Ga4TeSe3 in P3m1
functional: HSE06 hybrid DFT
computed min. direct gap: 1.40 eV
computed band gap in the presence of spin-orbit coupling: 1.10 eV

NaMgZnBeScSe5 in P1
functional: HSE06 hybrid DFT
computed min. direct gap: 2.36 eV

Ba2Be2ThO6 in C2/m
functional: HSE06 hybrid DFT
computed min. direct gap: 5.48 eV

K2Zn3O4 in C2/c
functional: HSE06 hybrid DFT
computed min. direct gap: 3.12 eV

BiAs3O6 in P21
functional: HSE06 hybrid DFT
computed min. direct gap: 3.74 eV
computed band gap in the presence of spin-orbit coupling: 3.46 eV
theoretical density: 4.86 g cm⁻³
energy relative to the most stable decomposition products: 40 meV per atom

CuFeSiS4 in I-4
functional: HSE06 hybrid DFT
computed min. direct gap: 2.01 eV

HfSnN2 in P-3m1, without spin polarization
functional: HSE06 hybrid DFT
computed min. direct gap: 1.16 eV
theoretical density: 8.58 g cm⁻³

Cu3VO4 (copper(I) orthovanadate) in I-42m
functional: r2SCANh
computed min. direct gap: 1.48 eV
theoretical density: 5.51 g cm⁻³
energy relative to the most stable decomposition products: 60 meV per atom
expt.: optical gap 1.17 eV (roughly, at an unstated temperature, by diffuse reflectance, on a powder)

Cd3ZnTe4 in I-42m
functional: HSE06 hybrid DFT
computed min. direct gap: 1.68 eV
computed band gap in the presence of spin-orbit coupling: 1.38 eV

TlW2O6F in C2
functional: HSE06 hybrid DFT
computed min. direct gap: 4.06 eV

BiScO4 in Cmmm
functional: r2SCAN+rVV10
computed min. direct gap: 0.73 eV

Al2Si2O7 in P-1
functional: HSE06 hybrid DFT
computed min. direct gap: 7.28 eV